Simulation summary

r2SCAN meta-GGA gives Sr<sub>3</sub>BiCuTi<sub>3</sub>O<sub>12</sub> [R3c] a bulk modulus B of 143 GPa.

HSE06 hybrid DFT gives Y<sub>2</sub>MoO<sub>5</sub> [C2/m] a computed smallest direct band-gap energy E<sub>g</sub>,dir of 1.27 eV and a computed band-gap energy (incl. SOC) of 1.23 eV.

r2SCAN meta-GGA predicts that CeCuSi [P6<sub>3</sub>/mmc] (remark: the magnetic order is undecided) has a total magnetic moment per atom of 0.4 μ_B/atom. Experimentally, it has a net moment of 0.4 μB/atom (roughly, extrapolated to zero field, at 4.2 K, by high-field magnetisation, on a powder).

HSE06 hybrid DFT predicts that PaIrSn [F-43m] has a computed smallest direct band-gap energy E<sub>g</sub>,dir of 1.08 eV and a computed band-gap energy (incl. SOC) of 0.66 eV.

r2SCAN meta-GGA gives Mg4PtF12 [P21212] a formation energy from the elements of -3.1 eV per atom.

r2SCAN+rVV10 predicts that GeSb<sub>2</sub>Te [R3m] has a bulk modulus B of 28 GPa.

r2SCAN+rVV10 predicts that Cs<sub>2</sub>RbIn<sub>2</sub>AlSe<sub>6</sub> [I4/mcm] has a shear modulus of 15 GPa and a Young's modulus E of 37 GPa.

r2SCAN meta-GGA predicts that ZrTi<sub>5</sub>N<sub>5</sub> [P1] has a ρ of 5.59 g/cm3, a cohesive energy of the solid of 6.63 eV per atom and a DOS at the Fermi level of 0.433 per eV per atom.

r2SCAN meta-GGA gives a (1 1 0)-oriented surface of Mo<sub>6</sub>ZnP [Pm-3] a surface energy γ of 2.6 J m⁻².

HSE06 hybrid DFT predicts that Na<sub>7</sub>O<sub>3</sub>(OH) [Cmc2<sub>1</sub>] has a computed bandgap of 3.6 eV.

r2SCAN meta-GGA gives Li<sub>2</sub>VB<sub>4</sub> [R-3m] a shear modulus of 55 GPa and a Young's modulus E of 134 GPa.

r2SCAN+rVV10 predicts that TaHO2 [R3m] has a volume per atom of 10 Å³/atom.